Calculated properties

Calculations on a 2D sheet of SnSe with PBEsol yield a mean nearest-neighbour distance of 2.686 Å, a geometric thickness (center to center of the outermost atoms) of 2.696 Å, a unit-cell parameter a of 4.224 Å, a unit-cell parameter b of 4.233 Å and an average of the 3 shortest interatomic distances from the Sn site of 2.871 Å.
With PBEsol, we obtain for ZrSnTe₄ in Cmmm, No. 65 a N(E) within ~0.2 eV of EF of 0.548 states/eV per atom.
Calculations on InGaAlSb₃ in P3m1, No. 156 with PBEsol yield a softest optical mode frequency at q = 0 (negative if unstable) of 32.73 cm⁻¹.
With GW (G0W0@PBE), we obtain for PbMgSeTe in P3m1, No. 156 (at p = 3 GPa) a calculated min. direct gap of 1.571 eV.
Calculations on beta-CdIn₂Se₄ in I4̄, No. 82 with MACE-MPA-0 (machine-learned potential) yield an atomic volume of 30.6 Å^3/atom.
Calculations on Ti₅Ge₃ in P6₃/mcm, No. 193 ((0001) biaxial strain, ε = +2%) with MACE-MPA-0 (machine-learned potential) yield a strain-induced change in total energy of 12.59 meV/atom and an average in-plane stress (tensile positive) of 6.065 GPa.
With PBEsol+D3(BJ), we obtain for Sn₂PbSi in Pmm2, No. 25 ((001) biaxial strain, ε = +0.75%) (remark: doubtful) a N(E) within ~0.2 eV of EF of 0.137 states/eV per atom.
With LDA, we obtain for t-HfO₂ ((100) biaxial strain, ε = -3.6%) (remark: without LO-TO splitting) an ω_max(Γ) of 746 cm⁻¹. Experiment gives unstrained HfO2 (P21/c) a highest zone-centre phonon of 773 cm⁻¹ (Raman scattering).
Calculations on a 2D sheet of InS with HSEsol yield an E_vac − E_CBM of 4.15 eV.
Calculations on Ba₂SnTiO₆ in P4mm, No. 99 ([001]–[100] shear strain: +3%) with PBEsol yield a me* of 0.51 mₑ.
With PBE, we obtain for hcp Ti a crystallographic density Dx of 4.568 g/cm3, a mean nearest-neighbour distance of 2.880 Å, a unit-cell parameter a of 2.938 Å, a unit cell dimension c of 4.654 Å and a shortest interatomic distance involving Ti of 2.880 Å. In the lab, it shows a density of 4.5 g/cm³ (wire) and a = 2.95, c = 4.7 Å (hcp (A3)).
With MACE-MPA-0 (machine-learned potential), we obtain for Al₄SbN₃ in Cm, No. 8 a formation energy per atom of -0.78 eV atom⁻¹.
With PBEsol, we obtain for GaAl6As5Sb2 in R3m (remark: doubtful: the gap is so narrow that the bands may be crossed or inverted) a calculated min. direct gap of 0.124 eV.
With PBEsol, we obtain for ordered PbHf₀.₅Ti₀.₅O₃ in Fm3̄m, No. 225 a crystallographic density Dx of 9.446 g/cm3, a mean nearest-neighbour distance of 2.141 Å, a unit-cell parameter a of 8.031 Å and an average of the 6 shortest interatomic distances from the Hf site of 2.063 Å.
Calculations on CuNiRh4S8 in F-43m with r2SCAN yield a N(E) within ~0.4 eV of EF of 0.591 states/eV per atom.
Calculations on AlBN₂ in Pmma, No. 51 with r2SCAN (remark: doubtful) yield a hole effective mass (harmonic mean over directions) of 1.913 mₑ.
Calculations on ordered Na₀.₇₅Li₀.₂₅Ge in Pnma, No. 62 with PET-OMat-S+D3(BJ) (machine-learned potential) yield a softest optical mode frequency at q = 0 (negative if unstable) of 30.11 cm⁻¹.
Calculations on Zn₃S₂Se in Cm, No. 8 (-0.8% uniaxial strain parallel to [100]) with PBEsol yield a calculated energy gap of 1.69 eV.
Calculations on Ge3SSe2 in Immm with PET-MAD-S 1.6 (machine-learned potential) yield an atomic volume of 21.6 Å^3/atom.
Calculations on Cu₅CoO₄ in Aea2, No. 41 with r2SCAN yield a largest atomic spin magnetic moment of 2.630 μ_B.
With PBE, we obtain for a 2D sheet of VWS₂Se₂ (uniaxially strained in-plane by +2%, normal to a shortest lattice vector) (remark: doubtful) an E_vac − EF of 5.81 eV.
Calculations on AlN in Fm3̄m, No. 225 with HSE06+D3(BJ) yield a calculated min. direct gap of 7.179 eV. Experimentally, AlN (F-43m) has a smallest direct gap of 5.93 eV (film, spectroscopic ellipsometry).
With Stillinger-Weber (force field), we obtain for ordered HgS₀.₅Te₀.₅ in P3m1, No. 156 ((0001)-plane biaxial strain: +1%, cell clamped out of plane) a strain-induced change in total energy of 1.906 meV/atom and an average in-plane stress (tensile positive) of 1.068 GPa.
Calculations on Ti₂NbMoC₄ in R3m, No. 160 with MACE-MPA-0 (machine-learned potential) yield an atomic volume of 10.5 Å^3/atom.
Calculations on LaScTa₂O₈ in Cm, No. 8 with PBEsol yield a formation energy per atom of -3.23 eV atom⁻¹.
Calculations on ordered Hf₀.₂₅Zr₀.₇₅Se₂ in P4̄m2, No. 115 (at p = 1 GPa) with GFN1-xTB (tight binding) yield an atomic volume of 23.8 Å^3/atom.
Calculations on NiCu in Cmmm, No. 65 with PBEsol yield a Fermi velocity averaged over the Fermi surface of 3.433 10⁵ m/s.
With PET-MAD-S 1.6 (machine-learned potential), we obtain for Sc₂InN₃ in P3̄m1, No. 164 a K0 of 194 GPa.
Calculations on Zr2Rh2BiSb in R3m (+0.5% uniaxial strain along [0001]) with PBE yield a unit-cell parameter a of 4.503 Å, a unit cell dimension c of 22.27 Å, a crystallographic density Dx of 9.159 g/cm3, a mean nearest-neighbour distance of 2.736 Å, a minimum first-shell distance around Bi of 2.785 Å and a largest Bi–ligand distance in the first coordination shell of 2.815 Å.
Calculations on FeSb₂ in Pnnm, No. 58 with r2SCAN yield a total magnetic moment per atom of 0.38 μB/atom.
With rVV10, we obtain for CoGeH₃ in Cmcm, No. 63 (at p = 4 GPa) an atomic volume of 8.7 Å^3/atom.
Calculations on NaLa₂FeO₆ in R3̄, No. 148 ((112̄0) biaxial strain, ε = -1%) with PBEsol (remark: doubtful) yield a me* of 1.32 mₑ.